{"formula": "ordered Mg₀.₅Zn₀.₂₅Cd₀.₂₅O", "sg": "C2/m", "xc": "r²SCAN", "calculated band gap Eg [eV]": 2.56}
{"formula": "wurtzite ZnS", "sg": "P63mc", "case": "-3% biaxial strain in the (11-20) plane", "xc": "PBEsol", "electron effective mass [m_e]": 0.18, "measured": "unstrained ZnS (P63mc): electron mass 0.28 m_e (experimental value quoted from Madelung's 1992 compilation)"}
{"formula": "Mo₃Si₄C₇", "sg": "R3m", "case": "at 2.5 GPa", "xc": "r²SCAN", "cell volume per atom [A^3/atom]": 11.2}
{"formula": "Pd₂CuIn", "sg": "P4/mmm", "case": "-1% biaxial strain in the (110) plane", "xc": "r²SCAN", "a-axis length [Å]": 4.063, "cell length c [Å]": 3.658, "ρ [g/cm³]": 10.76, "mean nearest-neighbour (NN) spacing [Å]": 2.733, "shortest Pd nearest-neighbour distance [Å]": 2.733, "maximum first-shell bond length around palladium [Å]": 2.902}
{"formula": "Sn3Si3C4Ge2", "sg": "P3m1", "case": "at 2 GPa", "xc": "HSE06", "electronic density of states near the Fermi level (within about 0.4 eV) [states/eV per atom]": 0.113}
{"formula": "La₄O₃", "sg": "I4/mmm", "case": "-1% biaxial strain in the (001) plane", "xc": "SevenNet-0 (machine-learned potential)", "total energy per atom referenced to zero strain [meV per atom]": 2.268, "average in-plane normal stress (+ tensile, − compressive) [GPa]": -1.871}
{"formula": "LaCrC₂", "sg": "Amm2", "case": "spins parallel", "xc": "SOGGA", "highest spin magnetic moment among all atomic sites [μ_B]": 1.355}
{"formula": "CaNb₂S₆", "sg": "C2/m", "case": "-3% uniaxial strain along [100]", "xc": "PBEsol", "calculated band gap Eg [eV]": 0.76}